formula & symmetry & system & method & result & experiment \\
\hline
GeSb2Se4 & I-4m2 & at 6 GPa & DFT (LDA) & atomic volume 22.9 Å³ per atom & - \\
Mg$_{4}$CdZnO$_{6}$ & P-3m1, no. 164 & +1% uniaxial strain along [11-20] & DFT-PBEsol & electron effective mass 0.35 mₑ & - \\
SiC & P-6m2 & - & DFT-PBEsol & atomic volume 8.9 Å³ per atom & SiC (24-layer polytype, R3m): volume = 10.37 Å³/atom (diffraction) \\
Fe$_{5}$BiO$_{8}$ & R-3m, no. 166 & - & PBE+U & magnetization M 0.21 μ_B/atom & - \\
ordered Hf$_{0.25}$Zr$_{0.25}$Ti$_{0.5}$O$_{2}$ & I-4, no. 82 & - & PBEsol+U & electron effective mass 3.57 mₑ & - \\
InBN2 & R3 & - & DFT-PBEsol & theoretical E$_{g}$ 0.00 eV & - \\
ZnSnCSe & I2$_{1}$2$_{1}$2$_{1}$, no. 24 & +0.75% uniaxial strain along [010] & DFT-PBE & unit-cell edge length a 5.215 Å; b-axis lattice constant 5.366 Å; lattice constant c 11.40 Å; calculated density 5.729 g/cm3; average nearest-neighbor distance 2.236 Å; smallest first-neighbour distance of carbon 2.061 Å & - \\
TiWN$_{2}$ & P-6m2, no. 187 & at 4 GPa & LDA+SOC & density of electronic states g(E) within roughly 0.2 eV on either side of the Fermi level 0.458 states/eV per atom; ⟨v$_{F}$⟩ 2.269 10⁵ m/s & - \\